DFT results

compound, symmetry, system, experiment, theory, remark, result
KTaO3, Pm-3m, "neutral Ta interstitial, 40-atom cell", "undoped KTaO3 (perovskite, cubic, Pm-3m): band gap 3.65 eV (77 K, second of two analyses, Faraday effect)", r2SCAN0, "doubtful: the moment doesn't fit the electron count, so bands are partly filled on this k-mesh", computed largest eigenvalue gap in the neighborhood of the Fermi level 1.615 eV; computed energy gap between occupied and unoccupied states 0.000 eV; M_tot per cell 0.750 Bohr magnetons; max. atomic spin moment ms 0.549 Bohr magnetons
HfSSe, P3m1, "Br substituting for S, 1 in 9", -, PBE, -, computed largest eigenvalue gap in the neighborhood of the Fermi level 0.683 eV; computed energy gap between occupied and unoccupied states 0.000 eV
NaLuS2, R-3m, -, -, PBE0@PBE, -, computed largest eigenvalue gap in the neighborhood of the Fermi level 4.210 eV; computed energy gap between occupied and unoccupied states 4.210 eV
CeHfO4, C2/c, "neutral Ce-on-Hf antisite defect (CeHf), 24-atom simulation cell", -, PBE, -, computed largest eigenvalue gap in the neighborhood of the Fermi level 1.910 eV; computed energy gap between occupied and unoccupied states 1.910 eV
ScInAlN3, P3m1, "neutral N monovacancy (VN) (next to 3 In and 3 Sc), 24-atom simulation cell", -, HSEsol, -, computed largest eigenvalue gap in the neighborhood of the Fermi level 1.666 eV; computed energy gap between occupied and unoccupied states 0.211 eV; M_tot per cell 1 Bohr magnetons; max. atomic spin moment ms 0.118 Bohr magnetons
NaLiCr2O4, P-1, "neutral H interstitial defect (H_i), 32-atom simulation cell", -, PBE, -, computed largest eigenvalue gap in the neighborhood of the Fermi level 1.100 eV; computed energy gap between occupied and unoccupied states 0.082 eV
MgSnO2, Pm, "Al incorporated on the Sn sublattice (AlSn) (site 2 of 3), 1 of 6 replaced", -, HSE06, "doubtful: the run may have ended in a false, metastable or unconverged electronic or spin state", computed largest eigenvalue gap in the neighborhood of the Fermi level 1.810 eV; computed energy gap between occupied and unoccupied states 0.000 eV; M_tot per cell 0.255 Bohr magnetons; max. atomic spin moment ms 0.054 Bohr magnetons
B1 RbBr, -, -, optical gap 6.6 eV (lowest absorption peak), HSE06, -, computed largest eigenvalue gap in the neighborhood of the Fermi level 5.562 eV; computed energy gap between occupied and unoccupied states 5.562 eV
GaAl3N4, P-42m, "neutral Ga monovacancy (VGa), biaxially strained by -3% in the (001) plane, cell of 32 atoms", "Al0.75Ga0.25N (alloy, wurtzite, P63mc): band gap 5.25 eV (film, 300 K, deep-UV photoluminescence)", HSE06@PBE, -, computed largest eigenvalue gap in the neighborhood of the Fermi level 2.391 eV; computed energy gap between occupied and unoccupied states 1.135 eV; M_tot per cell 3 Bohr magnetons; max. atomic spin moment ms 0.223 Bohr magnetons
PbSi5C6, Cm, "Ge substituting for Si (site 3 of 5), 1 in 10", -, GLLB-SC, -, computed largest eigenvalue gap in the neighborhood of the Fermi level 1.643 eV; computed energy gap between occupied and unoccupied states 1.643 eV
GeSi2N4, Pm, -, -, MS2, -, computed largest eigenvalue gap in the neighborhood of the Fermi level 3.852 eV; computed energy gap between occupied and unoccupied states 3.852 eV
Cs2CoNiCl6, P-3m1, "neutral Cl vacancy, 30-atom cell", -, HSE06, doubtful, computed largest eigenvalue gap in the neighborhood of the Fermi level 1.309 eV
ScAlO3, R32, "Ga incorporated on the Al sublattice (GaAl), 1 of 8 replaced", -, PBEsol, -, computed largest eigenvalue gap in the neighborhood of the Fermi level 4.293 eV; computed energy gap between occupied and unoccupied states 4.293 eV
Ag2InGaO4, P2/m, -, -, PBE+D3(BJ), -, computed largest eigenvalue gap in the neighborhood of the Fermi level 0.392 eV; computed energy gap between occupied and unoccupied states 0.392 eV
TiO2-II, Pbcn, "vanadium incorporated on the Ti sublattice, 1 of 8 replaced", "TiO2 (Pbcn): optical gap 3.18 eV (nanostructure, roughly, taken as an indirect gap, at an unstated temperature, by EELS and diffuse reflectance, on a nanocrystalline powder)", HSEsol, doubtful, computed largest eigenvalue gap in the neighborhood of the Fermi level 2.854 eV
Cd3Zn5S8, P3m1, "Cl incorporated on the S sublattice (ClS) (site 4 of 8), with 4.17% chlorine", -, HSE06, -, computed largest eigenvalue gap in the neighborhood of the Fermi level 1.613 eV; computed energy gap between occupied and unoccupied states 0.000 eV
InAl3N4, P3m1, "neutral Al-on-In antisite defect (AlIn), 32-atom simulation cell", -, PBE+D3(BJ), -, computed largest eigenvalue gap in the neighborhood of the Fermi level 1.834 eV; computed energy gap between occupied and unoccupied states 1.834 eV
rock-salt SrSe, -, -, "band gap 3.81 eV (NaCl type, single crystal, 2 K, indirect, X conduction band to Γ valence band)", vdW-DF-C09, -, computed largest eigenvalue gap in the neighborhood of the Fermi level 2.498 eV; computed energy gap between occupied and unoccupied states 2.498 eV
RbAu, Pm-3m, "Cd substituting for Au, 1 in 16", -, PBE, -, computed largest eigenvalue gap in the neighborhood of the Fermi level 0.367 eV; computed energy gap between occupied and unoccupied states 0.000 eV
CdZnSe2, P3m1, -, "CdZnSe2 (alloy, F-43m): band gap 2.1 eV (experimental value quoted from Adachi's 2009 compilation)", HSE06, -, computed largest eigenvalue gap in the neighborhood of the Fermi level 1.738 eV; computed energy gap between occupied and unoccupied states 1.738 eV
Cs2YAgF6, Fm-3m, "Au substituting for Ag, 1 in 4", -, HSE06@PBE, -, computed largest eigenvalue gap in the neighborhood of the Fermi level 3.599 eV; computed energy gap between occupied and unoccupied states 3.599 eV
Mg3ZnO4, C2/m, "Au incorporated on the Zn sublattice (AuZn), 1 of 4 replaced", -, LDA+U, -, computed largest eigenvalue gap in the neighborhood of the Fermi level 1.112 eV; computed energy gap between occupied and unoccupied states 0.230 eV
6H-PbI2, P3m1, "Se incorporated on the I sublattice (SeI) (site 3 of 6), 1 of 24 replaced", "undoped PbI2 (P-3m1): band gap 2.55 eV (a direct gap, at about 4 K, from the exciton series)", HSE06, -, computed largest eigenvalue gap in the neighborhood of the Fermi level 2.545 eV; computed energy gap between occupied and unoccupied states 0.104 eV; M_tot per cell 1 Bohr magnetons; max. atomic spin moment ms 0.271 Bohr magnetons
Pt3SSe5, -, "N incorporated on the S sublattice (NS) in a sheet, 1 of 4 replaced", -, PBEsol, -, computed largest eigenvalue gap in the neighborhood of the Fermi level 0.757 eV; computed energy gap between occupied and unoccupied states 0.757 eV
In2GaP2As, P3m1, "Se incorporated on the As sublattice (SeAs), 1 of 4 replaced", -, LAK, -, computed largest eigenvalue gap in the neighborhood of the Fermi level 0.864 eV; computed energy gap between occupied and unoccupied states 0.000 eV
Sn2S3Se, P3m1, -, -, HSE06@PBE, -, computed largest eigenvalue gap in the neighborhood of the Fermi level 1.259 eV; computed energy gap between occupied and unoccupied states 1.259 eV
Y2ScIn3N6, C2, "C incorporated on the N sublattice (CN) (site 3 of 3), with 16.7% carbon", -, HSE06, -, computed largest eigenvalue gap in the neighborhood of the Fermi level 0.860 eV; computed energy gap between occupied and unoccupied states 0.373 eV; M_tot per cell 1 Bohr magnetons; max. atomic spin moment ms 0.363 Bohr magnetons
2H-AlN, -, "In incorporated on the Al sublattice (InAl), 1 of 18 replaced", undoped AlN (P63mc): band gap 6.02 eV, PBEsol, -, computed largest eigenvalue gap in the neighborhood of the Fermi level 3.604 eV; computed energy gap between occupied and unoccupied states 3.604 eV
Zn3GeO4, R3m, -, -, GLLB-SC, -, computed largest eigenvalue gap in the neighborhood of the Fermi level 1.136 eV; computed energy gap between occupied and unoccupied states 1.136 eV
CdZn3S4, P3m1, -, "Cd0.25Zn0.75S (alloy, P63mc): band gap 3.2 eV (film, optical absorption)", AM05+U, -, computed largest eigenvalue gap in the neighborhood of the Fermi level 1.617 eV; computed energy gap between occupied and unoccupied states 1.617 eV
HfTiO4, P-421m, "neutral Hf-on-Ti antisite defect (HfTi), 24-atom simulation cell", "HfTiO4 (orthorhombic, Pbcn): optical gap 3.42 eV (film, as deposited, indirect allowed transition, XPS Hf:Ti 0.48:0.52, optical absorption)", HSE06, -, computed largest eigenvalue gap in the neighborhood of the Fermi level 4.004 eV; computed energy gap between occupied and unoccupied states 4.004 eV
ScGa2Al3N6, C2/m, "neutral Sc-on-Ga antisite defect (ScGa), 36-atom simulation cell", -, PBEsol, -, computed largest eigenvalue gap in the neighborhood of the Fermi level 2.325 eV; computed energy gap between occupied and unoccupied states 2.325 eV